Simulation summary

compound  space group  case  theory  remark  result  experiment
rhombohedral InFeB2O6  R-3, #148  magnetic ordering: 120° spiral  GGA-PBEsol  -  magnetic moment per atom 0.00 μB/atom  -
cubic KAl6 intermetallic  Pm-3m, #221  -  PET-OMAD-S (machine-learned potential)  -  formation energy 0.40 eV atom⁻¹  -
tetragonal Ti7Sn intermetallic  I4/mmm, #139  -  HISS  doubtful  average volume per atom 17.8 A^3/atom  -
Tl2MgCl2I2  I4/mmm  at 1.5 GPa  GGA-PBEsol  -  computed band gap 2.77 eV  -
tetragonal SrCuO2  -  at p = 8 GPa  HSE12s+SOC  -  density of states within about 0.2 eV of the Fermi energy 0.137 states/eV per atom  -
hexagonal iron germanide  P6/mmm, #191  uniaxial strain ∥ [11-20]: +2.4%  PBEsol+SOC  -  density of states within about 0.2 eV of the Fermi energy 0.858 states/eV per atom; maximum local spin moment 1.495 μB; maximum absolute m_orb over all atomic sites 0.048 μB  unstrained FeGe (P6/mmm): ordered moment = 1.7 μB (for Fe, roughly)
full-Heusler MnCo2Ge  -  +3% (001) biaxial strain  PBEsol+SOC  -  magnetic moment per atom 1.25 μB/atom  unstrained MnCo2Ge (L2_1, Fm-3m): saturation moment per atom = 1.21 μB
monoclinic HfWSeTe3  Pm, #6  -  r2SCAN+rVV10  -  formation energy -0.49 eV atom⁻¹  -